Simulation summary

* O2 Ru1 (space group P42/mnm): optB88-vdW computed band gap 0.00 eV; vs lab value: band gap 0 eV (a metal, no gap)
* Ca1 F2 Na2 O1 (space group P4/mmm): HSE06@PBE computed band gap 3.77 eV
* hexagonal WO3 (space group P6/mmm), uniaxially strained by -0.8% along [0001]: HSE06@PBE computed band gap 2.23 eV; vs lab value: WO3 (hexagonal, P6/mmm): optical gap 3.17 eV (nanostructure, hydrothermal nanosheet film grown with 20% ethanol, UV-Vis Tauc plot)
* ordered Sn0.5Ge0.25Si0.25 (space group R3m), under biaxial strain of +1.2% in the (0001) plane: PBE0 computed band gap 0.42 eV
* ordered Mg0.5Zn0.5Te (space group P-4m2): GW (G0W0@PBEsol) computed band gap 2.38 eV
* Pt1 Re1 S4 (space group P2/m), pressurized to 2 GPa: r2SCAN+rVV10 computed band gap 0.00 eV
* Ag3 Cu3 Sn2 (space group Pm), uniaxially strained by +1% along [001]: r²SCAN computed band gap 0.00 eV
* arsenopyrite-type RuSbS, uniaxially strained by +1.5% along [010]: GGA-PBE computed band gap 0.94 eV
* ordered Sn0.4375Ge0.1875Si0.375 (space group Pm): r2SCAN+SOC computed band gap 0.00 eV
* cubic HfO2 (space group Fm-3m): HSE03 computed band gap 5.13 eV; vs lab value: HfO2 (phase not stated): band gap 5.6 eV
* Bi1 Sb1 Se3, 2D form: HSE06@PBE computed band gap 1.04 eV
* Rb2S3 (space group Cmc21), on the lattice of Cs2S3: GGA-PBEsol computed band gap 1.27 eV
* Re1 S1 Te1 (space group P-6m2), pressurized to 2 GPa: r²SCAN computed band gap 0.00 eV
* cuprite (Cu2O), under biaxial strain of +2.4% in the (001) plane: mBJ computed band gap 0.76 eV; vs lab value: unstrained Cu2O (Pn-3m): band gap 2.2 eV (0 K)
* As2 Pb1 Sn1 (space group R3m), under biaxial strain of -0.8% in the (0001) plane: HSE06@PBE (remark: doubtful: the step to a band edge, which was taken from another method's bands, may not hold here) computed band gap 0.65 eV
* As1 Hg2 P1 Sr1 (space group P4mm): HSE03 computed band gap 0.00 eV